We ran DFT (PBEsol) on TaNbAsP(100) surface (space group Imm2, No. 44) (d_slab = 8.4 Å) and found that its γ_surf is 2.71 J/m².
We ran DFT-LDA on a 2D sheet of 1T-tin(IV) sulfide (layer count 2) and found that its valence band maximum below the vacuum level is 6.82 eV. As measured, SnS2 (P-3m1) has an ionisation energy of 6.44 eV (single crystal, 300 K, slight surface contamination, possible band bending, XPS).
We ran HSE06@PBE on a sheet of Bi2Te3 (space group R-3m) (1 layer) and found that its theoretical smallest direct gap is 1.846 eV. As measured, bulk Bi2Te3 (R-3m) has a smallest direct gap of 0.18 eV.
We ran DFT-LDA on a (001) slab of alpha-sodium trioxovanadate(V) (space group C2/c, No. 15) (d_slab = 11.2 Å) (remark: doubtful: it includes the strain energy of another functional's geometry) and found that its γ_surf is 0.60 J/m².
We ran DFT (PBE) on monoclinic BiVO4 (space group C2/c) and found that its mean atomic volume is 12.7 Å³ per atom. In the lab, BiVO4 (C2/c) shows a volume of 12.93 Å³/atom (4 K, diffraction).
We ran DFT (PBEsol) on Zr2CO(110) surface (space group P4/mmm, No. 123) (d_slab = 9.2 Å) and found that its average distance from each atom to its closest neighbor is 2.232 Å, its film thickness t from the outermost nuclear positions is 7.198 Å and its shortest interatomic distance is 2.159 Å.
When Mn_{Ni} (3-fold site) in Ni20B6Sn3 (space group Fm-3m, No. 225) (substitution level 1/20) is calculated with r2SCAN meta-GGA (remark: doubtful: the moment doesn't fit the electron count, so bands are partly filled on this k-mesh), the total magnetic moment per cell is 6.413 Bohr magnetons and the highest spin magnetic moment among all atomic sites is 3.436 Bohr magnetons.
We ran r²SCAN+rVV10 on Co2NiSi6(11-20) surface (space group P-3m1, No. 164) (d_slab = 7.5 Å) and found that its electronic DOS in a window of about ±0.2 eV centered on the Fermi energy is 0.507 states/eV per atom.